DFT results

According to r2SCAN meta-GGA, LaTiN2 (space group P4/nmm) has a volume per atom of 14.4 Å3/atom.

At the r2SCAN meta-GGA level, RbB3O5 (space group C2/c) shows a volume per atom of 10.8 Å3/atom. In experiments on RbB3O5 (P212121), the volume is 12.39 Å³/atom (diffraction).

At the r2SCAN+rVV10 level, C13H9NO5 (space group P-1) shows a volume per atom of 9.7 Å3/atom.

At the r2SCAN meta-GGA level, Sr2Pd6Bi (space group C2/m) shows a volume per atom of 20.8 Å3/atom.

At the r2SCAN meta-GGA level, ErCr4Al8 (space group I4/mmm) shows a volume per atom of 16.1 Å3/atom.

According to r2SCAN meta-GGA, Zr2Ni6Al (space group P-3m1) has a volume per atom of 13.3 Å3/atom.

At the r2SCAN meta-GGA level, GdCuSi (space group P63/mmc) shows a volume per atom of 19.1 Å3/atom.

According to r2SCAN meta-GGA, LiZnGe (space group P-6m2) has a volume per atom of 16.1 Å3/atom. Measurements on LiZnGe (P-6m2) find a volume of 16.49 Å³/atom (diffraction).

According to r2SCAN meta-GGA, Ni3Ge2 (space group Cmcm) has a volume per atom of 12.8 Å3/atom.

At the r2SCAN meta-GGA level, Sr2Pt4GeSb3 (space group P-4m2) shows a volume per atom of 22.5 Å3/atom.

At the r2SCAN meta-GGA level, Rh3As2 (space group P-4m2) shows a volume per atom of 15.4 Å3/atom.

At the r2SCAN meta-GGA level, V2Al5 (space group P4/mbm) shows a volume per atom of 16.0 Å3/atom.

At the r2SCAN meta-GGA level, Sr2RhO4 (space group I41/acd) shows a volume per atom of 13.7 Å3/atom.

According to r2SCAN meta-GGA, AgTcO4Br (space group C2/m) has a volume per atom of 18.9 Å3/atom.

At the r2SCAN meta-GGA level, Y5Ru19P12 (space group P-62m) shows a volume per atom of 14.8 Å3/atom.

According to r2SCAN meta-GGA, CsS2AtO8 (space group C2/m) has a volume per atom of 19.1 Å3/atom.